We ran PBE on Sb_As (next to 1 Al and 3 In) in triclinic Al4 As2 In3 P5 (space group P1) (1 in 4) and found that its lattice constant a is 4.082 Å, its lattice constant b is 7.091 Å, its lattice constant c is 12.25 Å, its mean distance from the doped site to its 4 nearest neighbours is 2.716 Å and its change in volume per atom is 1.566 %.
We ran PBEsol on Ga1 P1(110) (7.7 Å film) and found that its ionization energy is 5.35 eV. Experiment gives the (110) surface of Ga1 P1 (F-43m) an ionisation energy of 6.01 eV ((110) face).
We ran GW (G0W0 from PBE) on AlGaHfMoO8 (space group Cm) and found that its calculated band gap is 3.51 eV.
When TiW7 (space group Cmmm) is calculated with PET-OMAD-S (machine-learned potential), the volume is 15.7 Å³/atom.
We ran PBEsol on Sc2GaAlO6 (space group R3) and found that its calculated widest gap near the Fermi level is 4.421 eV and its calculated gap between filled and empty levels is 4.421 eV.
When L10 PdNi (space group P4/mmm) is calculated with RPBE, the elastic constant C12 is 96.86 GPa, the elastic constant C13 is 136.8 GPa, the elastic constant C33 is 199.2 GPa, the elastic constant C44 is 97.07 GPa, the largest spin moment on one atom is 0.849 μB and the Poisson's ratio (Hill average) is 0.321.
When orthorhombic B1 Co1 Fe1(110) (space group Fmmm) (3.6 Å film) is calculated with PBEsol (remark: doubtful), the density of states within about 0.2 eV of the Fermi level is 0.836 states/eV per atom.
When normal spinel Al2MgO4 is calculated with PBE, the static dielectric constant is 8.5. In the lab, Al2MgO4 (Fd-3m) shows a static permittivity of 8.18 (spinel, single crystal, at 1 MHz, two-terminal with edge corrections).